Calculated properties

## In4Ga3P3As4 (space group R3m, rhombohedral)
DFT (r2SCAN) results
formation enthalpy: -0.4 eV/atom

## TaV2MoO6 (space group R3)
SevenNet-l3i5 (machine-learned potential) results
Voigt–Reuss–Hill shear modulus: 54.64 GPa
aggregate Young's modulus Y (VRH): 145.3 GPa
elastic stiffness constant C11: 207.9 GPa
elastic stiffness constant C12: 103.2 GPa
elastic stiffness constant C13: 112.1 GPa
elastic stiffness constant C33: 207.9 GPa

## SnSe2 (tin diselenide) (space group P63/mmc, hexagonal)
HSE06+D3(BJ) results
remark: doubtful: it includes the strain energy of another functional's geometry
formation enthalpy: -0.2 eV/atom
lab value: SnSe2 (P-3m1): formation enthalpy = -120 kJ/mol, or -0.43 eV/atom (298 K, thermochemical tables)

## Cd3S2Se (space group Imm2, orthorhombic)
evGW0@PBEsol results
calculated direct gap E_g,dir: 1.691 eV